Computed values

LDA predicts that AuAgSn (F-43m) has an elastic constant C44 of 8.60 GPa, a Poisson's ratio (Hill average) of 0.472, a longitudinal speed of sound in a polycrystal of 3.144 km/s, a transverse speed of sound in a polycrystal of 0.719 km/s and an elastic Debye temperature of 88.52 K.
r²SCAN predicts that Sn4GeSeTe4 (R3m) (remark: without LO-TO splitting) has a highest zone-center phonon of 159 cm-1.
r²SCAN predicts that monoclinic VTa2NbC2 (Pm) has an electron-phonon coupling constant λ of 0.213 and an electrons' mean free path at 300 K of 11.92 nm.
PBEsol predicts that monoclinic AuNi4 (C2/m) (on the lattice of Pt4Au) has a lowest optical phonon at the zone centre (negative if imaginary) of -52.52 cm⁻¹.
r2SCAN+D3(BJ)-ATM predicts that orthorhombic calcium trisulfide (Aea2) (-2.25% biaxial strain in the (001) plane, other dimensions held) (remark: doubtful) has a mean electronic relative permittivity of 5.926 and a long-wavelength refractive index (mean over directions) of 2.434.
WC predicts that hexagonal tantalum digermanide (P6_222) has a density of states within about 0.2 eV of the Fermi level of 0.382 states/eV per atom.
PBEsol predicts that TaGa2Al (I4/mmm) (remark: without LO-TO splitting) has a highest zone-center phonon of 338 cm-1.
PBEsol+DMFT gives tetragonal Ga4Re3MnSi4 (I4mm) (-1.5% uniaxial strain along [110]) a calculated band gap of 0.00 eV.
HSE06 predicts that rhombohedral Al3InAs2Sb2 (R3m) (at 6 GPa) (remark: without LO-TO splitting) has a highest zone-center phonon of 404 cm-1.
r2SCAN+rVV10 predicts that trigonal Al4N3P (P3m1) (at 12 GPa) has a density of states within about 0.2 eV of the Fermi level of 0.043 states/eV per atom.
PBEsol predicts that orthorhombic PtW2Ti (Ama2) has a density of states within about 0.2 eV of the Fermi level of 0.954 states/eV per atom, a shear modulus (Hill average) of 117.0 GPa, a Young's modulus (Hill average) of 306.3 GPa, a Poisson's ratio (Hill average) of 0.308, a longitudinal speed of sound in a polycrystal of 5.068 km/s and a transverse speed of sound in a polycrystal of 2.667 km/s.
r2SCAN+D3(BJ)-ATM predicts that rhombohedral ZrHf3N3 (R3m) has a density of states within about 0.2 eV of the Fermi level of 0.574 states/eV per atom.
HSE06 gives tetragonal Al2CuZr (P4/mmm) a bulk modulus of 114 GPa.
HSE06 predicts that monoclinic Hg2Cd2SeS2Te (Pm) (-2% uniaxial strain along [010]) has a calculated band gap of 0.21 eV.
r²SCAN predicts that orthorhombic Sn4Ga2Pd2SrBa (Amm2) (remark: without LO-TO splitting) has a highest zone-center phonon of 198 cm-1.
r2SCAN+SOC gives tetragonal SnPbSe2 (P4/mmm) (+1.6% biaxial strain in the (001) plane) an energy relative to the unstrained cell of 5.915 meV/atom and a mean in-plane stress, positive in tension of 2.049 GPa.
r²SCAN predicts that rhombohedral AlGa3P2Sb2 (R3m) (+2.4% uniaxial strain along [11-20]) has a lowest optical phonon at the zone centre (negative if imaginary) of 42.90 cm⁻¹.
TM predicts that trigonal Pt4S2Se5Te (P3m1) (+1.5% biaxial strain in the (0001) plane) has a density of states within about 0.4 eV of the Fermi level of 0.279 states/eV per atom.
HSE06 gives MgCN2 (I-42d) (remark: doubtful: it includes the strain energy of another functional's geometry) an energy relative to the P63/mmc structure of 65.37 meV/atom.
LDA predicts that rhombohedral FeInLa2O6 (R-3) (remark: not the ground state; doubtful) has an electron effective mass of 3.82 m_e.
r2SCAN+D4 gives triclinic BiHgCsBr3Cl3 (P1) an electron effective mass of 1.09 m_e.
rVV10 gives MoOBr2I2 (C2/m) (+1.5% biaxial strain in the (001) plane, other dimensions held) a density of states within about 0.2 eV of the Fermi level of 0.318 states/eV per atom, an energy relative to the unstrained cell of 5.082 meV/atom and a mean in-plane stress, positive in tension of 1.872 GPa.
As measured, unstrained PbTiO3 (tetragonal, P4mm) has a highest zone-centre phonon of 794 cm⁻¹ (single crystal, A1(LO3) mode, Raman). r²SCAN predicts that tetragonal lead(II) titanate (+1% biaxial strain in the (100) plane) (remark: without LO-TO splitting) has a highest zone-center phonon of 750 cm-1.
r2SCAN+SOC gives rhombohedral Ag2MgBa (R-3m) a formation energy of -0.24 eV/atom.
Measurements on unstrained BP (F-43m) find a volume of 11.77 Å³/atom (diffraction). LDA gives wurtzite BP (P63mc) (-1.6% uniaxial strain along [11-20]) a volume of 11.2 Å³/atom.
SevenNet-l3i5 (machine-learned potential) predicts that monoclinic RuMgO4Cl (C2/m) has a bulk modulus of 16 GPa.
PET-OMat-S (machine-learned potential) predicts that rhombohedral InCu2TlCl6 (R-3) has an elastic constant C44 of 4.35 GPa, a Poisson's ratio (Hill average) of 0.372, a longitudinal speed of sound in a polycrystal of 2.603 km/s, a transverse speed of sound in a polycrystal of 1.176 km/s and an elastic Debye temperature of 128.9 K.
r2SCAN-L gives tetragonal AlPt2TiCa (I-4m2) a density of states within about 0.2 eV of the Fermi level of 0.902 states/eV per atom.
PBEsol predicts that Mg2HgZnTe3Se (Pm) has a hole mass (harmonic mean over directions) of 0.550 m_e, a shear modulus (Hill average) of 14.79 GPa, a Young's modulus (Hill average) of 39.77 GPa, a highest zone-centre vibration of the computed cell of 266.2 cm⁻¹, an energy of mixing from Mg2HgZnTe4 and Mg2HgZnSe4 in the Pmm2 structure of 7.726 meV/atom and a Poisson's ratio (Hill average) of 0.345.
rVV10 gives trigonal Al3InP3Sb (P3m1) a formation energy of -0.37 eV/atom.
LDA predicts that monoclinic Fe3Co2 (C2/m) (-1.2% biaxial strain in the (001) plane) has a density of states within about 0.2 eV of the Fermi level of 0.753 states/eV per atom, a spin polarisation near the Fermi level of -59.85 % and a largest spin moment on one atom of 2.664 μB.
MACE-MPA-0 (machine-learned potential) gives tetragonal GaIr2Ti (I4/mmm) a volume of 14.6 Å³/atom.